Simulation summary

Task: estimate the DFT-r2SCAN result for double perovskite La2MnTiO6(010).
Answer: surface energy σ 1.1 J m⁻²

Q: What does DFT-HSE06 give for Cu1 O3 Ta1 [R-3c]?
A: The electron complexity factor (HSE06) is 5.5, the m_e* (HSE06, lightest direction) is 0.46 m_0, the HSE06 electron effective mass along the heaviest direction is 0.76 m_0, the HSE06 minimum direct CB1–CB2 splitting near the CBM is 0.03 eV, the assured electron Fermi-surface complexity factor N_v*K* at the HSE06 level is 5.5 and the assured conduction-band density of states effective mass at the HSE06 level is 1.95 m_0.

Task: estimate the DFT-r2SCAN result for B3 Ba5 Cl1 O9(001) [C2221].
Answer: surface energy σ 0.7 J m⁻²

In the lab, B4 C1 (R-3m) shows a shear modulus of 188 GPa (ceramic, hot pressed). In the lab, B4 C1 (rhombohedral, R-3m) shows a Young's modulus of 450 GPa (293 K).
Task: estimate the DFT-r2SCAN result for B4 C1 [Cm].
Answer: modulus of rigidity 212 GPa and elastic modulus (E) 495 GPa

Task: estimate the r2SCAN+rVV10 result for a neutral missing S atom in Cu2 Ge1 S2 Te2 Zn1 [C2].
Answer: net magnetic moment of the vacancy supercell relative to the pristine supercell 0.00 μ_B

Task: estimate the DD-RSH-CAM with spin-orbit coupling result for La2 Mg1 O4 [Cmce].
Answer: computed DD-RSH-CAM direct–fundamental gap difference E_g,dir − E_g 0.00 eV

Task: estimate the DFT-r2SCAN result for Ge2 Mn1 Pd7(001) [I4/mmm].
Answer: surface energy σ 1.4 J m⁻²

Q: What does r2SCAN+U give for Ba2 Nb4 O18 Ti3 [P21/c]?
A: The net magnetic moment μ is 0.0 μ_B/atom.

Task: estimate the DFT-r2SCAN result for Ga3 O7 P1(11-23) [R3m] (remark: may be polar).
Answer: surface energy σ 1.4 J m⁻²

Q: What does the study of adsorption in HSE06+D4 (starting from r2SCAN's structures) give for Ga3 Ir1 Ti2(0001) [P63/mmc]?
A: The Cl adsorption energy (HSE06+D4) is -2.28 eV.

Q: What does r2SCAN+D4 give for B1 Nd1 [R-3m]?
A: The B_0 is 64 GPa.

Task: estimate the DFT-HSE06 result for β-CdUO4.
Answer: computed direct gap E_g^dir 3.90 eV

Q: What does DFT-r2SCAN give for Al1 Co2 Pr2 [Immm] (spin polarization neglected)?
A: The E_form is -0.1 eV atom⁻¹.

Q: What does DFT-r2SCAN give for MnPt6Sb [Fm-3m] (remark: with most of the surface rearranged)?
A: The weighted surface energy of the Wulff shape is 1.50 J m⁻², the degree of flatness of the equilibrium particle shape is 1, the elongation of the equilibrium morphology is 1, the degree of sphericity of the equilibrium crystal habit is 0.96 and the formation energy at a particle size of 5 nm is -0.164 eV atom⁻¹.

Task: estimate the DFT-r2SCAN result for Cu3 Pt4 Si1(114) [I4/mmm].
Answer: adsorption energy of intact H2S (r²SCAN) -0.79 eV

As measured, Gd1 Tl3 (Pm-3m) has a volume of 25.79 Å³/atom (diffraction).
Q: What does DFT-r2SCAN give for Gd1 Tl3 [Pm-3m]?
A: The volume is 27 Å³/atom.